NaLiF2 in R-3m by HSE → calculated Eg 9.60 eV
Ba4CeZr3O12 in Im-3m by HSE → calculated Eg 4.35 eV
MgWO4 in C2/c by r²SCAN+rVV10 → bulk modulus B0 66 GPa [experiment: MgWO4 (wolframite, P2/c): bulk modulus = 160 GPa (powder, high-pressure x-ray diffraction)]
Gd3FeAlS7 in P63 by HSE → calculated direct band gap 2.69 eV
Sr2RhC2 in P-3m1 by r²SCAN → intensity reflection coefficient at 450 nm 36 %, intensity reflection coefficient at 550 nm 46 %, intensity reflection coefficient at 633 nm 33 %, intensity reflection coefficient at 650 nm 32 %
Ni7GeSb2P2 in I4/mmm by r²SCAN → Vzz(Ge) 0.73 ×10²¹ V/m², asymmetry parameter of the electric field gradient at Ge 0.00, Ge quadrupolar coupling constant CQ (absolute value) 3.44 MHz, highest zero-field quadrupole resonance frequency of the Ge nuclei 0.573 MHz, Vzz(Sb) 4.64 ×10²¹ V/m², asymmetry parameter of the electric field gradient at Sb 0.00
Gd3Fe4AmO12 in Pm by r²SCAN+U → magnetic moment 0.05 μ_B/atom
CrSn3Se6 in R3 by r²SCAN+rVV10 → average volume of chromium atoms by Bader partitioning 10.9 Å³, average volume of tin atoms by Bader partitioning 20.9 Å³, average volume of selenium atoms by Bader partitioning 30.2 Å³